Calculated properties

## PtSi2P4 (space group Pna2_1, no. 33)
r2SCAN+rVV10 results
total magnetic moment per atom: 0.00 μ_B/atom

## TiGa2Sn2 (space group Fmmm, no. 69)
DFT-r2SCAN results
heat of formation: -0.16 eV/atom

## Fe2F7 (space group R-3, no. 148)
r2SCAN+U results
total magnetic moment per atom: 0.14 μ_B/atom

## Cu2ThO4 (space group I41/a)
r2SCAN+U results
mean atomic volume: 11.9 Å^3/atom

## Cs2NaLuAl2V8Si14O46 (space group P1)
r2SCAN+U+rVV10 results
maximum magnetic moment on an individual atom: 1.53 μB
saturation magnetization: 0.05 T
ferromagnetic stabilization energy relative to the lowest competing magnetic order: -7 meV per magnetic atom

## TiGa3Si2 (space group P4/mbm, no. 127)
DFT-r2SCAN results
theoretical density: 5.18 g/cm^3
E_hull (compound itself excluded from the hull): 314 meV/atom
cohesive energy of the solid: 3.72 eV/atom
Fermi-level density of states: 0.33 per eV per atom

## SbO2 (space group C2), (011) surface
DFT-r2SCAN results
remark: perhaps lowered by a distortion
E_surf: 0.58 J/m2

## Zr(CO3)2 (space group P2_1/c, no. 14)
PET-MAD, harmonic, on a structure that the potential relaxed and DFT didn't results
lowest zone-center optical phonon frequency (MLIP, imaginary shown as negative): 66 cm⁻¹
ML-potential frequency of the top Gamma-point phonon excluding the LO shift: 1563 cm⁻¹
lowest phonon frequency at cell-doubling wavevectors from a machine-learning potential (negative if imaginary): 45 cm⁻¹
highest phonon frequency from a machine-learned interatomic potential: 1618 cm⁻¹

## Co5Ni2 (space group C2/m, no. 12)
DFT-r2SCAN results
total magnetic moment per atom: 1.51 μ_B/atom

## Sc2MoN4 (space group P6_3mc, no. 186)
DFT-r2SCAN results
theoretical density: 4.57 g/cm^3
cohesive energy of the solid: 6.04 eV/atom

## CrIr2MoO10 (space group P1), (10-1) surface
DFT-r2SCAN results
E_surf: 1.01 J/m2

## Ra2PtO2 (space group I4/mmm, no. 139)
DFT-HSE06 results
computed direct gap E_g^dir: 1.97 eV

## In3O4 (space group R-3m, no. 166)
DFT-r2SCAN results
theoretical density: 6.71 g/cm^3
E_hull (compound itself excluded from the hull): 158 meV/atom
cohesive energy of the solid: 4.26 eV/atom
Fermi-level density of states: 0.12 per eV per atom

## MgZnBeO3 (space group P6_1, no. 169)
DFT-r2SCAN results
mean atomic volume: 9.7 Å^3/atom

## CrTa18Nb4WS16 (space group Pm, no. 6)
r2SCAN+rVV10 results
shear modulus: 71 GPa
modulus of elasticity: 179 GPa

## LaVS4 (space group P1, no. 1)
r2SCAN+rVV10 results
computed VBM–CBM gap: 0.00 eV

## Sn2TeS (space group R-3m, no. 166)
r2SCAN+rVV10 results
total magnetic moment per atom: 0.00 μ_B/atom

## ScGaN2 (space group Pna2_1, no. 33), spin polarisation off
DFT-r2SCAN results
mean atomic volume: 12.8 Å^3/atom

## Ni2Pd4Ag (space group I4/mmm), (001) surface
DFT-r2SCAN results
E_surf: 1.31 J/m2

## BaFe4O7 (space group Pmmn, no. 59)
DFT-r2SCAN results
maximum magnetic moment on an individual atom: 3.59 μB
saturation magnetization: 0.00 T
ferromagnetic stabilization energy relative to the lowest competing magnetic order: -330 meV per magnetic atom

## ScZrMn2Si2 (space group P21/c)
DFT-r2SCAN results
shear modulus: 86 GPa
modulus of elasticity: 204 GPa

## SiO2 (space group Ia-3d, no. 230)
DFT-HSE06 results
heat of formation: -2.92 eV/atom
measured: SiO2 (amorphous, vitreous): formation enthalpy -903.49 kJ/mol (298 K)

## FeO (space group C2/c)
r2SCAN+U results
heat of formation: -1.35 eV/atom
measured: FeO (Fm-3m): formation enthalpy -272 kJ/mol (powder, tabulated thermochemical value)

## SrAg2O2 (space group I4_1/amd, no. 141), (211) surface
DFT-r2SCAN results
E_surf: 0.82 J/m2

## ScAlO3 (space group R3c, no. 161)
DFT-r2SCAN results
theoretical density: 4.08 g/cm^3
E_hull (compound itself excluded from the hull): 55 meV/atom
cohesive energy of the solid: 6.76 eV/atom
measured: ScAlO3 (perovskite, Pnma): density 4.28 g/cm³

## Pd3As2S6 (space group P-3m1, no. 164)
DFT-HSE06 results
computed direct gap E_g^dir: 1.21 eV

## Fe5ZnAl9 (space group I4), double counting: fixed, bands: r2scan, kelvin: 600
r2SCAN+DMFT at 600 K with a fixed double counting, paramagnetic results
energy gap from paramagnetic DMFT: 0.0 eV
DMFT mass renormalization: 1.10
DMFT-calculated electronic heat capacity coefficient per f.u.: 12.1 mJ/(mol K²)
long-time μ_loc (DMFT): 0.10 μB
largest equal-time local moment along one axis in DMFT: 1.56 μB

## Nd2ZrVO6 (space group P21/c), (110) surface
DFT-r2SCAN results
E_surf: 1.53 J/m2

## MoNi3As3 (space group Cm)
r2SCAN+rVV10 results
mean atomic volume: 13.9 Å^3/atom

## LiCa6NiGe2O12 (space group R32)
DFT-r2SCAN results
total magnetic moment per atom: 0.00 μ_B/atom

## Nb2VSe8S (space group P2_1/m, no. 11)
r2SCAN+rVV10 results
heat of formation: -0.75 eV/atom

## Si2BAs (space group Pna2_1, no. 33)
DFT-r2SCAN results
total magnetic moment per atom: 0.00 μ_B/atom